Simulation summary

At the r2SCAN level, C54 titanium disilicide (spin-orbit: if heavy) shows a r2SCAN electron-phonon resistivity at 300 K in the lowest-resistivity direction, including any SOC correction of 10.32 μΩ cm, a ρ_max/ρ_min over directions (r2SCAN, SOC-corrected where applicable) of 1.13, a phonon-limited resistivity at 77 K from the Ziman formula (r2SCAN, including any spin-orbit correction) of 0.73 μΩ cm, a relative increase in electron-phonon resistivity with temperature at 300 K in r²SCAN (spin-orbit correction included, if any) of 0.424 % per K, a Drude relaxation time at 300 K of 15.5 fs and an intraband plasma energy at the r2SCAN level of 5.32 eV. Experiment gives it a plasma energy of 4.2 eV (Drude fit to optical constants).